crystal  space group  case  method  remark  result  experiment
berthierite (FeSb2S4)  Pnma  -  PBE0  -  lattice constant a 11.657 Å; lattice constant b 3.765 Å; lattice constant c 14.663 Å  a = 11.401, b = 3.758, c = 14.148 Å (diffraction, on the paper's own axes)
double perovskite WCa<sub>3</sub>O<sub>6</sub>  -  -  HSE06 hybrid DFT  -  volume 12.8 Å³ per atom  volume = 12.91 Å³/atom (diffraction)
Au<sub>2</sub>Er  I4/mmm, tetragonal  -  RPBE  -  lattice constant a 3.758 Å; lattice constant c 9.095 Å  a = 3.662, c = 8.92 Å (MoSi2 type)
ZnBaP<sub>2</sub>O<sub>7</sub>  P-1, triclinic  -  r²SCAN+D3  -  energy of formation -2.66 eV per atom  -
δ-TaN  Fm-3m  -  r²SCAN+rVV10, corrected for spin-orbit coupling  -  energy of formation -1.04 eV per atom  TaN (hexagonal): formation enthalpy = -251 kJ/mol (298 K)
RbBO<sub>2</sub>  R-3c, rhombohedral  -  r²SCANh  -  theoretical least direct gap 5.42 eV  -
ZnBaF<sub>4</sub>  Cmc2<sub>1</sub>, orthorhombic  -  PBE0  -  lattice constant a 4.185 Å; lattice constant b 14.779 Å; lattice constant c 5.897 Å  a = 4.191, b = 14.528, c = 5.837 Å (100 K, diffraction, on the paper's own axes)
rock-salt YbTe  -  -  vdW-DF-cx  -  elastic constant C33 124 GPa; elastic constant C44 19.7 GPa; elastic constant C66 19.7 GPa  -
calcite-type FeBO3  R-3c  -  revTPSS  in its own antiferromagnetic order  net moment 0.00 μB per atom  -
hexagonal Pd<sub>2</sub>Si  -  -  OFR2  -  energy of formation -0.68 eV per atom  formation enthalpy = -240 kJ/mol (298 K)
Ag<sub>5</sub>IO<sub>6</sub>  R-3c, rhombohedral  -  PBE0  -  volume 13.9 Å³ per atom  volume = 13.63 Å³/atom (diffraction)
Pb4(BO3)2(SO4)  P21/c  on the r2SCAN structure  G₀W₀@PBE  -  theoretical least direct gap 4.90 eV  band gap = 4.03 eV (monoclinic)